Simulation summary

According to r²SCANh, PrPt2 [Fd-3m] has a volume per atom of 19.6 Å³ per atom. As measured, it has a volume of 19.09 Å³/atom (diffraction).
According to vdW-DF-cx, W5B21 [P6_3/m, no. 176] has a volume per atom of 8.5 Å³ per atom.
According to optB88-vdW, cubic titanium tetrabromide has a volume per atom of 34.3 Å³ per atom. Experimentally, TiBr4 (Pa-3) has a volume of 35.67 Å³/atom (diffraction).
According to vdW-DF2, Tl2SnS3 [C2/m, no. 12] has a volume per atom of 31.4 Å³ per atom. Experiment gives Tl2SnS3 (C2/m) a volume of 27.15 Å³/atom (diffraction).
At the MACE-MPA-0 (a learned potential that was trained on PBE), at its own relaxed structure and not DFT's level, Ti2Ga [P63/mmc] shows a volume per atom of 16.2 Å³ per atom. Experimentally, it has a volume of 16.15 Å³/atom (diffraction).
At the MACE-MPA-0 (a learned potential that was trained on PBE), at its own relaxed structure and not DFT's level, Ruddlesden-Popper strontium orthotitanate shows a volume per atom of 14.0 Å³ per atom. As measured, it has a volume of 13.58 Å³/atom (diffraction).
At the DFT (r2SCAN) level, rock salt strontium telluride [Fm-3m, no. 225] shows a volume per atom of 37.7 Å³ per atom.
According to PBE0, alpha-calcium has a volume per atom of 43.7 Å³ per atom. Experiment gives it a volume of 43.93 Å³/atom (298 K, diffraction).
According to DFT-PBE, NiTa2O6 [P42/mnm] has a volume per atom of 11.6 Å³ per atom. In the lab, it shows a volume of 11.33 Å³/atom (diffraction).
At the HSEsol level, tetragonal TlInTe2 [I4/mcm] shows a volume per atom of 31.9 Å³ per atom. In the lab, TlInTe2 (I4/mcm) shows a volume of 32.38 Å³/atom (diffraction).
According to BLYP, delafossite copper gallium oxide has a volume per atom of 11.8 Å³ per atom. In experiments on CuGaO2 (R-3m), the volume is 11.32 Å³/atom (diffraction).
At the HSEsol level, Cs2ZnGe3Se8 [P2_12_12_1, no. 19] shows a volume per atom of 30.6 Å³ per atom. Experimentally, it has a volume of 30.14 Å³/atom (293 K, diffraction).
At the DFT-PBE level, AlB2-type scandium diboride shows a volume per atom of 10.0 Å³ per atom. Measurements on it find a volume of 10.08 Å³/atom (diffraction).
According to r²SCAN+D4, BeAl6O10 (beryllium hexaaluminate) [P2_1/c, no. 14] has a volume per atom of 8.6 Å³ per atom.
At the DFT (LDA) level, Li2CdGeS4 [Pmn21] shows a volume per atom of 20.0 Å³ per atom. As measured, it has a volume of 21.10 Å³/atom (296 K, diffraction).
According to r²SCAN+rVV10, SnF4 (tin tetrafluoride) [I4/mmm, no. 139] has a volume per atom of 12.7 Å³ per atom. In experiments on it, the volume is 13.01 Å³/atom (diffraction).
According to BLYP, Ti2AlN [P6_3/mmc, no. 194] has a volume per atom of 13.7 Å³ per atom.
According to HSEsol, shandite-type Co3Sn2S2 has a volume per atom of 15.6 Å³ per atom. Experimentally, Co3Sn2S2 (R-3m) has a volume of 15.54 Å³/atom (diffraction).
According to hybrid DFT (HSE06), orthorhombic lanthanum scandate has a volume per atom of 13.2 Å³ per atom. Experiment gives LaScO3 (Pnma) a volume of 13.31 Å³/atom (diffraction).
According to r²SCAN+D3, rhombohedral praseodymium aluminate has a volume per atom of 10.7 Å³ per atom. Measurements on it find a volume of 10.78 Å³/atom (diffraction).
According to DFT-PBEsol, D022 vanadium trialuminide has a volume per atom of 14.4 Å³ per atom.
At the DFT (r2SCAN) level, Th3P4-type La3Te4 shows a volume per atom of 32.8 Å³ per atom. When La3Te4 (I-43d) is measured, the volume is 31.79 Å³/atom (diffraction).
At the rVV10 level, α-TiAu shows a volume per atom of 17.5 Å³ per atom. Measurements on TiAu (Pm-3m) find a volume of 17.23 Å³/atom (diffraction).
At the DFT-PBE level, wurtzite beryllia shows a volume per atom of 7.0 Å³ per atom. Measurements on it find a volume of 6.90 Å³/atom (diffraction).
At the HSEsol level, B2 nickel monoaluminide [Pm-3m, no. 221] shows a volume per atom of 11.5 Å³ per atom. In the lab, NiAl (Pm-3m) shows a volume of 11.96 Å³/atom (diffraction).
At the PBE0 level, Co4Nb2O9 [P-3c1, no. 165] shows a volume per atom of 10.9 Å³ per atom. Experimentally, it has a volume of 10.96 Å³/atom (diffraction).
According to revTPSS, CdP4 (cadmium tetraphosphide) [P2_1/c, no. 14] has a volume per atom of 20.5 Å³ per atom. Experimentally, it has a volume of 20.67 Å³/atom (diffraction).
According to revPBE, full-Heusler Fe2VSn has a volume per atom of 13.9 Å³ per atom. Measurements on Fe2VSn (Fm-3m) find a volume of 13.23 Å³/atom (diffraction).
At the RPBE level, Ca3WO6 [P21/c] shows a volume per atom of 13.6 Å³ per atom. In experiments on it, the volume is 12.91 Å³/atom (diffraction).
According to r²SCAN0, monoclinic lanthanum orthophosphate has a volume per atom of 12.7 Å³ per atom. Measurements on it find a volume of 12.66 Å³/atom (diffraction).
At the r²SCAN+D3 level, AuI (gold monoiodide) [P4_2/ncm, no. 138] shows a volume per atom of 32.3 Å³ per atom. When it is measured, the volume is 32.48 Å³/atom (diffraction).
According to r²SCAN+rVV10, KTaO3 (KTO) [Pm-3m, no. 221] has a volume per atom of 12.6 Å³ per atom. Measurements on it find a volume of 12.69 Å³/atom (298 K, diffraction).